Simulation summary

In2Al2N3Sb (No. 156), at 2 GPa | rev-vdW-DF2 | cell volume per atom: 16.3 A^3/atom
ordered GaP0.5As0.5 (No. 156), at 1.5 GPa | GFN1-xTB (tight binding) | lowest optical phonon frequency at Γ (imaginary shown as negative): 56.82 cm^-1
Na4OI2 (I4/mmm) | PBEsol | cell volume per atom: 24.3 A^3/atom; vs measured: volume = 24.67 Å³/atom (diffraction)
PbTi2HfO6 (No. 123), on the lattice of BaTi2HfO6 | optB88-vdW | mean density of states in a window of roughly ±0.2 eV centred on EF: 0.614 states/eV per atom
Nb2CN (No. 156) | PBEsol | cell volume per atom: 10.7 A^3/atom
HfTa3Si4 (No. 25), at 5 GPa | PBE | mean density of states in a window of roughly ±0.2 eV centred on EF: 0.427 states/eV per atom
Ti3Nb2Ru5 (No. 10), -0.8% uniaxial strain along [100] | AM05 | mean density of states in a window of roughly ±0.2 eV centred on EF: 0.706 states/eV per atom
GdBi (Fm-3m), +1.6% biaxial strain in the (111) plane | LDA | mean magnitude of the group velocity on the Fermi surface: 7.017 10⁵ m/s | max. atomic spin moment ms: 7.049 μ_B
NaAuBr3 (C2/m) | PBE | cell volume per atom: 32.3 A^3/atom
Y2SSe2 (No. 187), +2% biaxial strain in the (0001) plane | GW (G₀W₀@PBE) | calculated bandgap: 2.15 eV
ordered Ge0.5Si0.5O2 (No. 14), +1.5% uniaxial strain along [001] | r2SCAN | hole eff. mass (directional harmonic avg.): 1.311 m_e | strain energy Es: 1.982 meV per atom | uniaxial normal stress (compression negative): 5.240 GPa
AgCu2Al (No. 160) | PET-OMAD-S (machine-learned potential) | C44: 23.33 GPa | VRH Poisson's ratio: 0.407 | longitudinal wave velocity of the polycrystalline aggregate: 4.473 km/s | transverse elastic wave velocity in the polycrystal: 1.774 km/s | θD^el: 251.7 K
Pb8Cd2S5Te5 (Cm), -2% uniaxial strain along [100] | r2SCAN (remark: doubtful) | hole eff. mass (directional harmonic avg.): 0.507 m_e
rocksalt caesium chloride (No. 225) | r2SCAN (remark: without LO-TO splitting) | highest phonon wavenumber at q = 0 (without LO–TO splitting): 102 cm^-1; vs measured: CsCl (Pm-3m): highest zone-centre phonon = 101 cm⁻¹ (film, far-infrared transmission)
Sc2AlGa3P6 (No. 8), at 1.5 GPa | PET-MAD-S 1.6 (machine-learned potential) | cell volume per atom: 18.1 A^3/atom
In3Na5O4 (No. 8) | rev-vdW-DF2 | D_calc: 3.350 g/cc | average nearest-neighbor distance: 2.124 angstrom | unit-cell parameter a: 7.034 angstrom | cell length b: 7.283 angstrom | c: 10.21 angstrom | lattice parameter β (conventional cell): 97.34 °
Sc2PbSnO6 (No. 148) | HSE06 | calculated bandgap: 4.31 eV
Tl3Mg (No. 194), -3% uniaxial strain along [11-20] | WC (remark: doubtful) | mean density of states in a window of roughly ±0.2 eV centred on EF: 0.464 states/eV per atom
CaMgCuO3 (No. 44), at 4 GPa | MACE-MPA-0 (machine-learned potential) | cell volume per atom: 11.3 A^3/atom
Sc2GeSnO7 (No. 8) | r2SCAN | electron band mass: 0.52 m_e
Zr4Fe6AlSb (No. 164), spins alternating (0001) planes | LAK | mean density of states in a window of roughly ±0.4 eV centred on EF: 0.646 states/eV per atom | max. atomic spin moment ms: 2.529 μ_B
TaMoS4 (No. 187) | revPBE | mean density of states in a window of roughly ±0.2 eV centred on EF: 0.388 states/eV per atom
ordered W0.5Mo0.5O3, nanosheet, -2.4% uniaxial strain along a shortest lattice vector | r2SCAN | calculated bandgap: 1.76 eV
ordered Sn0.5Ge0.5Te (No. 166) | MACE-MPA-0 (machine-learned potential) (remark: without LO-TO splitting) | highest phonon wavenumber at q = 0 (without LO–TO splitting): 141 cm^-1
ordered Hf0.25Zr0.75O2 (No. 38), +1.5% biaxial strain in the (001) plane | PET-OMAD-S+D3(BJ) (machine-learned potential) | strain energy Es: 8.363 meV per atom | mean in-plane stress σ∥ (positive = tensile): 8.092 GPa
2H-CuScO2 (P63/mmc) | mBJ | calculated bandgap: 2.46 eV; vs measured: CuScO2 (phase not stated): optical gap = 3.3 eV
VN (P-6m2), on the lattice of NbN | r2SCAN | mean magnitude of the group velocity on the Fermi surface: 2.155 10⁵ m/s
Al2O3 (Pnnm), at 4 GPa | PBE | electron band mass: 0.42 m_e
cubic K2SiF6 (Fm-3m) | r2SCAN (remark: doubtful) | hole eff. mass (directional harmonic avg.): 5.607 m_e
Na3ScF2Br4 (No. 139) | r2SCAN | enthalpy of formation: -2.36 eV/atom
SbGaSe2Te (No. 8), +3.6% uniaxial strain along [001] | PBE+D3(BJ) | mean density of states in a window of roughly ±0.2 eV centred on EF: 0.174 states/eV per atom | strain energy Es: 5.271 meV per atom | uniaxial normal stress (compression negative): 1.796 GPa
CrMnB8 (No. 12), +2.4% uniaxial strain along [100], other dimensions held | PBE | average nearest-neighbor distance: 1.811 angstrom | smallest first-neighbour distance of boron: 1.739 angstrom | d_max from B to its first coordination shell: 2.235 angstrom